Simulation summary

NbCrAl [Amm2] was studied in r²SCAN, where its magnetization M equals 0.00 μ_B/atom.

Within HSE06, tetragonal Ru₂Si₃ is found to have a calculated bandgap of 0.82 eV. In experiments on it, the band gap is 0.44 eV (tetragonal (high-temperature), high-temperature phase, from resistivity, resistivity vs temperature).

The (131) surface plane of Ti₄Ta₂C₅ [C2/m, no. 12] was studied in r²SCAN, where its workfunction equals 3.86 eV.

Dy3Co6Ge5 [Immm] was studied in r²SCAN, where its modulus of rigidity (G) equals 70 GPa and its E-modulus equals 175 GPa.

Within r²SCANh, double perovskite Ca₂NiOsO₆ is found to have a maximum magnetic moment on an individual atom of 1.66 μ_B, a net magnetization of 0.00 T and an energy gain of the FM state over the most stable alternative spin configuration of -40 meV per magnetic atom. Experimentally, it has a saturation moment per atom of 0.048 μB (powder, 5 K, SQUID hysteresis loop to 5 T).

Within HSE06, LiCaP3O9 [P-1] is found to have a calculated bandgap of 7.80 eV.

CeNd2Os2 [Immm] was studied in r²SCAN, where its formation enthalpy equals -0.19 eV/atom.

HfTaC₂ [R3̄m, no. 166] was studied in r²SCAN, where its density equals 13.58 g cm⁻³, its E_hull (compound itself excluded from the hull) equals -14 meV atom⁻¹, its cohesive energy of the solid equals 8.32 eV/atom and its total DOS at the Fermi energy equals 0.27 per eV per atom. As measured, Ta0.5Hf0.5C (alloy, rock salt, Fm-3m) has a density of 13.6 g/cm³ (X-ray diffraction).

NaMg₄As₃ [R3̄m, no. 166] was studied in r²SCAN, where its formation enthalpy equals -0.77 eV/atom.

6H-BaFeO₃ [P6₃/mmc, no. 194] was studied in r²SCAN, where its volume per atom equals 12.5 Å³ per atom. Experimentally, BaFeO3 (R3m) has a volume of 13.08 Å³/atom (293 K, diffraction).

NaDy3S4 [Pm-3m] was studied in r²SCAN, where its volume per atom equals 21.0 Å³ per atom.

K₂HgGeSe₄ [I4̄2m, no. 121] was studied in r²SCAN, where its formation enthalpy equals -0.83 eV/atom.